When LaCuOSe (P4/nmm) (-2.4% biaxial strain in the (001) plane, other dimensions held) is calculated with WC, the computed direct gap E_g,dir is 1.426 eV. Measurements on unstrained LaCuOSe (P4/nmm) find a band gap of 2.8 eV (powder, diffuse reflectance absorption edge).
When TlInBi2F8 (Cm) is calculated with DFT (PBE), the V/N is 22.4 Å^3/atom.
We ran DFT (PBE) on a sheet of BiIn3Se2Te4 and found that its mean NN distance is 2.846 Å, its separation of the outermost nuclei along the surface normal is 7.248 Å, its unit-cell parameter a is 4.253 Å, its unit-cell edge length b is 7.466 Å and its ⟨d⟩ from the In site to its 6 NNs is 3.011 Å.
We ran GLLB-SC on a 2D sheet of ordered InCl0.5Br0.5 (under an in-plane biaxial strain of +2%) and found that its computed electronic band gap is 4.18 eV.
When cubic perovskite PbSnO3 (uniaxial strain ∥ [001]: +2%) is calculated with DFT (PBE), the computed electronic band gap is 1.29 eV. As measured, unstrained PbSnO3 (Fd-3m) has a band gap of 2.8 eV (powder, UV-vis diffuse reflectance).
We ran revPBE on CrN (I4/mmm) and found that its maximum site-projected spin moment is 2.619 μ_B. In experiments on CrN (orthorhombic, Pnma), the ordered moment is 2.4 μB (for Cr).
When ReMoSe4 (P-3m1) is calculated with PBE+D3(BJ), the V/N is 19.4 Å^3/atom.
When ZrVN2 (P-3m1) (-4.5% (0001) biaxial strain) is calculated with r2SCAN meta-GGA, the computed electronic band gap is 0.00 eV.
When AgIn (Pm-3m) is calculated with DFT (PBEsol), the V/N is 20.1 Å^3/atom.
We ran PET-MAD-S 1.6 (machine-learned potential) on zircon-type ScPO4 (uniaxial strain ∥ [110]: +0.75%) and found that its V/N is 10.5 Å^3/atom. As measured, unstrained ScPO4 (I41/amd) has a volume of 10.43 Å³/atom (diffraction).
When ordered In0.8Al0.2As0.6Sb0.4 (Cm) is calculated with DFT (PBEsol), the ⟨d⟩ from the As site to its 4 NNs is 2.614 Å.
When YZn3PAs2 (P-6m2) is calculated with DFT-LDA, the V/N is 24.6 Å^3/atom.
We ran DFT (PBEsol) on rock-salt MgO (+4.5% (111) biaxial strain) and found that its V/N is 10.0 Å^3/atom. In experiments on unstrained MgO (Fm-3m), the volume is 9.44 Å³/atom (diffraction).
When a 2D sheet of ordered W0.5Mo0.5S2 is calculated with PET-MAD-S 1.6 (machine-learned potential), the E_form is -0.96 eV/atom.
We ran DFT (PBEsol) on BaPbO2S (P4/mmm) (remark: doubtful) and found that its average DOS within approximately ±0.2 eV of the Fermi level is 0.293 states/eV per atom.
When PbGa2O4 (Cc) is calculated with DFT-LDA (remark: doubtful: it includes the strain energy of another functional's geometry), the E_form is -1.83 eV/atom.